Computed values

PBEsol run on Pt₈Ni [I4/mmm], (100) surface, slab thickness = 12.3 Å finished: calculated E_g = 0.00 eV
LDA run on SrMg₂InGe [I4mm], (100) surface, slab thickness = 6.8 Å finished: calculated E_g = 0.00 eV
HISS run on MoRu4Al3 [I4/mmm], (100) surface, 8.5 Å film finished: calculated E_g = 0.00 eV
HSE06 run on Ba₃Lu₂O₆ [I4/mmm], (101) surface, slab thickness = 8.4 Å finished: calculated E_g = 3.83 eV
PBEsol+DMFT run on Co₈Si [I4/mmm], (110) surface, slab thickness = 10.4 Å finished: calculated E_g = 0.00 eV
HSE06 run on NbIr3 [P63/mmc] finished: calculated E_g = 0.00 eV
r²SCAN run on Hf4AlC2Te [P-6m2], (11-20) surface, 5.0 Å film finished: calculated E_g = 0.00 eV
HSE06 run on NbNi2 [P63/mmc], (10-10) surface, 4.1 Å film finished: calculated E_g = 0.00 eV
GAM run on Sc₂InN₃ [C2/c], (010) surface, slab thickness = 4.8 Å finished: calculated E_g = 0.00 eV
HSE06+D3(BJ) run on TaS₂ [C2/m] finished: calculated E_g = 0.00 eV
N12-SX run on MgCd₃STe₃ [P3m1], (11-20) surface, slab thickness = 4.5 Å finished: calculated E_g = 3.30 eV
PBEsol run on MnCu₅Ge₂ [Amm2] (remark: not the ground state) finished: calculated E_g = 0.00 eV
LAK run on Li₂PbS₂Se [Cmc2₁] finished: calculated E_g = 1.44 eV
PBEsol run on trigonal Na3InCl6 [P-31c], (0001) surface, 6.2 Å film finished: calculated E_g = 4.03 eV
HSE06 run on post-perovskite CaSnO₃, (110) surface, slab thickness = 12.0 Å finished: calculated E_g = 3.25 eV; vs experimental value: bulk CaSnO3 (Pnma): band gap = 4.4 eV (powder, diffuse reflectance)
HSE06@PBE run on InGaSSe [Cm], 2D slab, 2 monolayers finished: calculated E_g = 2.29 eV
HSE06 run on YNbIr₂Sb₂ [Pmn2₁], (100) surface, slab thickness = 8.9 Å finished: calculated E_g = 0.34 eV
HSE06 run on VAu₃ [P4/nmm], (110) surface, slab thickness = 4.4 Å finished: calculated E_g = 0.00 eV
r²SCAN run on Ti₂NbIn [P4/mmm], (110) surface, slab thickness = 7.1 Å finished: calculated E_g = 0.00 eV
HSE06 run on Rb₄Mg₄BiAs₃ [I4mm] finished: calculated E_g = 1.42 eV
r²SCAN run on TaNb2Mn3 [P4/mmm], (110) surface, 4.3 Å film finished: calculated E_g = 0.00 eV
HSE06 run on Na₂CdSiSeS₃ [Cm] finished: calculated E_g = 3.24 eV
HSE12s run on Y₃PtPd₂In₃ [P-62m], (10-10) surface, slab thickness = 19.7 Å finished: calculated E_g = 0.00 eV
LDA run on MgHg2Se2S [P1] finished: calculated E_g = 0.26 eV